Computed values

With DFT-PBEsol, we obtain for Y₃Zr₃Sb₅As in Cm, monoclinic a volume of 25.3 Å³ per atom.
Calculations on vanadium(II) selenide in P6₃/mmc, hexagonal (under biaxial strain of -1.6% in the (0001) plane) with MACE-MPA-0 (machine-learned potential) (remark: not the ground state) yield a volume of 17.7 Å³ per atom. When unstrained VSe (P63/mmc) is measured, the volume is 16.59 Å³/atom (diffraction).
With DFT (LDA), we obtain for AlB₂N₃ in I4̄m2, tetragonal (under biaxial strain of +1% in the (001) plane) a volume of 7.2 Å³ per atom.
Calculations on SrHgSn in P63mc (-1% uniaxial strain along [0001]) with r2SCAN+SOC yield a volume of 29.0 Å³ per atom.
With HSE06+D3(BJ), we obtain for TiZrS2Se2 in P-3m1 (at 6 GPa) a volume of 18.8 Å³ per atom.
With PET-OMat-S (machine-learned potential), we obtain for cubic aluminium nitride in F4̄3m, cubic (-1.5% axial strain in the [111] direction) a volume of 10.5 Å³ per atom. In experiments on unstrained AlN (P63mc), the volume is 10.43 Å³/atom (diffraction).
With DFT-r2SCAN, we obtain for rubidium hydride in R3m, rhombohedral a volume of 26.8 Å³ per atom. In the lab, RbH (Fm-3m) shows a volume of 27.50 Å³/atom (diffraction).
With MACE-MPA-0 (machine-learned potential), we obtain for La3SbBi2 in P-3m1 a volume of 36.6 Å³ per atom.
With PET-OMat-S (machine-learned potential), we obtain for Cu₃SbS₄ in P4̄3m, cubic (-2.4% axial strain in the [111] direction) a volume of 19.7 Å³ per atom. As measured, unstrained Cu3SbS4 (I-42m) has a volume of 19.55 Å³/atom (diffraction).
Calculations on CoSi in Immm with GFN1-xTB (tight binding) yield a volume of 12.5 Å³ per atom.
Calculations on AgIO4 in I41/a with DFT-PBEsol yield a volume of 13.5 Å³ per atom. In experiments on AgIO4 (I41/a), the volume is 14.51 Å³/atom (diffraction).
With DFT-PBEsol, we obtain for In₇P₃As₃Sb in R3m, rhombohedral a volume of 27.8 Å³ per atom.
With DFT-PBEsol, we obtain for LiMgBN₂ in I4̄m2, tetragonal a volume of 12.6 Å³ per atom.
Calculations on InAl₅AsSb₅ in P3m1, trigonal (under 3 GPa) with DFT-r2SCAN yield a volume of 27.9 Å³ per atom.
Calculations on CsScO₂ in P4/nmm, tetragonal with LAK yield a volume of 19.9 Å³ per atom.
With LAK, we obtain for AlB2-type zirconium boride a volume of 10.5 Å³ per atom. Measurements on it find a volume of 10.18 Å³/atom (diffraction).
With DFT-r2SCAN, we obtain for δ1-molybdenum mononitride a volume of 10.1 Å³ per atom. As measured, MoN (P63mc) has a volume of 10.01 Å³/atom (diffraction).
Calculations on PdAgCu in P3m1, trigonal with DFT-HSE06 yield a volume of 15.0 Å³ per atom.
Calculations on Ba₂SrCu₃O₆ in C2/m, monoclinic with DFT-r2SCAN yield a volume of 14.5 Å³ per atom.
Calculations on PdAg2 in P-3m1 with DFT-PBEsol yield a volume of 15.8 Å³ per atom.
With SCAN, we obtain for HfIrSn in F4̄3m, cubic a volume of 20.5 Å³ per atom.
Calculations on ZrAl in P4/mmm, tetragonal with PET-OMAD-S (machine-learned potential) yield a volume of 18.8 Å³ per atom.
Calculations on Ge₅S₄Te in I4̄m2, tetragonal with DFT-r2SCAN yield a volume of 22.6 Å³ per atom.
With DFT-PBEsol, we obtain for AgInC₄N₄ in P4̄3m, cubic (under 3 GPa) a volume of 23.6 Å³ per atom.
Calculations on SnGe6Si in I-4 (+1% biaxial strain in the (001) plane) with GFN1-xTB (tight binding) yield a volume of 25.0 Å³ per atom.
Calculations on RhPt in Pm-3m with SCAN yield a volume of 14.5 Å³ per atom.
With DFT-HSE06, we obtain for V₄NbC₄ in I4/m, tetragonal a volume of 10.1 Å³ per atom.
With r2SCAN+rVV10, we obtain for Mg3Hf2ZrNi6 in Immm a volume of 14.6 Å³ per atom.
With DFT-r2SCAN, we obtain for Mn₂GaBi₃ in P4̄m2, tetragonal a volume of 23.5 Å³ per atom.
With DFT-r2SCAN, we obtain for AlInV2O8 in C2/m a volume of 12.1 Å³ per atom.
Calculations on MnRh₂Al₃ in P4/mmm, tetragonal (under biaxial strain of -1.5% in the (001) plane) with DFT (LDA) yield a volume of 12.4 Å³ per atom.
With DFT-HSE06, we obtain for stannite-type copper manganese tin selenide (under biaxial strain of +1% in the (001) plane) a volume of 24.3 Å³ per atom.